{"compound": "GaN", "system": "sheet", "method": "revPBE+D3(BJ)", "CBM depth below vacuum [eV]": 2.99}
{"compound": "Ga2S3", "space_group": "R-3c", "system": "+3.6% biaxial strain in the (0001) plane", "method": "DFT (PBEsol)", "remark": "without LO-TO splitting", "ω_max(Γ) [cm⁻¹]": 343, "lab value": "unstrained Ga2S3 (Cc): highest zone-centre phonon = 411 cm⁻¹ (powder, infrared spectroscopy)"}
{"compound": "La5Si3", "space_group": "I4/mcm", "system": "sheared by +2.4% between the [100] and [001] axes", "method": "DFT (PBEsol)", "average nearest-neighbor distance [Å]": 2.970, "minimum first-shell coordination distance d_min of La [Å]": 3.069, "d_max from La to its first coordination shell [Å]": 3.564}
{"compound": "LaSO", "space_group": "Cmce", "system": "uniaxial ε_[100] = +1.5%, ε⊥ = 0", "method": "r²SCAN0", "calculated band gap Eg [eV]": 3.33, "lab value": "LaSO (Cmce): optical gap = 2.56 eV (the onset of absorption within the sulphur pairs, at an unstated temperature, by diffuse reflectance, on a powder)"}